DFT results

Cu1 In1 Li1 S3 (Imm2), P = 6 GPa | DFT (PBE) | calculated band gap Eg 0.00 eV
rhombohedral germanium monoselenide (R3m) | PET-OMat-S (machine-learned potential) | minimum optical phonon frequency ω_min at the Γ point (imaginary modes negative) 109.0 cm-1
SnO, sheet, +3% uniaxial strain along a shortest lattice vector, other dimensions held | DFT (PBEsol) | calculated band gap Eg 2.86 eV
elemental silver | GFN1-xTB (tight binding) | volume per atom 18.9 Å³ per atom; vs measured: volume 17.06 Å³/atom (diffraction)
CdZnO2 (P3m1), -1.5% biaxial strain in the (0001) plane | DFT-LDA | calculated band gap Eg 0.00 eV
O5 Si1 W1 (I4mm), P = 3 GPa | DFT (PBE) | volume per atom 14.8 Å³ per atom
Fe2CoNi (P4/mmm), +1% uniaxial strain along [001], other dimensions held | LAK | total magnetic moment per atom 2.14 μB per atom
Hf3 O8 Zr1 (Amm2) | r2SCAN meta-GGA | energy relative to the I-42m ordering -0.082 meV per atom